Task: estimate the PBEsol result for Sr5Si3 (I4/mcm).
Answer: cell volume per atom 31.1 Å3/atom
When it is measured, the volume is 32.17 Å³/atom (298 K, diffraction).

Q: What does PBEsol give for VZrSe4 (P4/mmm)?
A: The a is 4.469 angstrom, the lattice constant c is 6.347 angstrom, the mass density is 5.999 g/cm3 and the mean nearest-neighbour (NN) spacing is 2.714 angstrom.

Task: estimate the LDA result for a 2D form of SnSe (stannous selenide).
Answer: ionization potential (IP) 4.49 eV

Task: estimate the PBEsol result for AgCoFeCr (F-43m) (constrained to the CrFeCoZn lattice) (remark: doubtful).
Answer: magnetization M 1.57 Bohr magnetons per atom